Computed values

r2SCAN run on TiCo2NiSi2 in Pmn21, (100) surface, 3.6 Å film finished: ionisation energy = 3.94 eV
PET-MAD-S 1.6+D3(BJ) (machine-learned potential) run on ordered Mg0.25Hg0.25Zn0.5Te in I-4 finished: average volume per atom = 30.8 Å^3/atom
vdW-DF2 run on ScAuSnS2Se in Cmcm, (010) facet, film thickness 14.0 Å (remark: doubtful: it includes the strain energy of another functional's geometry) finished: surface energy = 0.25 J/m2
r2SCAN run on Fe4Co3Mn in Pmmm finished: magnetic moment = 2.48 Bohr magnetons per atom
HSE06 run on Sc3Te2Se2 in C2/m, (110) facet, film thickness 11.1 Å finished: work function Φ = 4.02 eV
MACE-MPA-0 (machine-learned potential) run on TiTaB3 in Cmcm, neutral tantalum vacancy, supercell size: 50 atoms, reference: pure elements finished: formation enthalpy = 4.10 eV
EAM (force field) run on Pt4Cu in I4/m finished: modulus of rigidity (Hill average) = 73.69 GPa, VRH Young's modulus = 202.8 GPa, elastic modulus C11 = 353.2 GPa, elastic modulus C12 = 221.9 GPa, elastic modulus C13 = 240.3 GPa, elastic modulus C33 = 342.5 GPa
r2SCAN run on NbRh in P21/m finished: average volume per atom = 15.8 Å^3/atom; vs observed: NbRh (P4/mmm): volume 15.38 Å³/atom (diffraction)
HSE06 run on LaSi in Cmcm finished: average volume per atom = 25.5 Å^3/atom; vs observed: LaSi (Pnma): volume 25.16 Å³/atom (diffraction)
PBEsol run on MgLa2Y in C2/m, neutral yttrium vacancy, supercell size: 32 atoms, reference: pure elements finished: formation enthalpy = 1.65 eV
PBEsol run on YAgSe2 in P-3m1 finished: average volume per atom = 22.9 Å^3/atom
LDA run on Mg5RhHg in C2/m finished: density of states within about 0.4 eV of the Fermi energy = 0.421 states/eV per atom
HISS run on Ru2Co3, (100) slab, thickness ≈ 11 Å, indexed as {211} in the underlying cubic cell finished: calculated bandgap = 0.00 eV
vdW-DF2 run on Ag3CuIn in Pnma, (100) facet, film thickness 13.9 Å (remark: doubtful: it includes the strain energy of another functional's geometry) finished: surface energy = 0.55 J/m2
PBEsol run on Ir3Pt in I4/mmm, neutral Ir vacancy (site 2 of 2), 32-atom cell finished: density of states within about 0.4 eV of the Fermi energy = 1.115 states/eV per atom
PBEsol run on BaCaCdSb2 in Cmc21, (100) facet, film thickness 4.7 Å finished: ionisation energy = 4.03 eV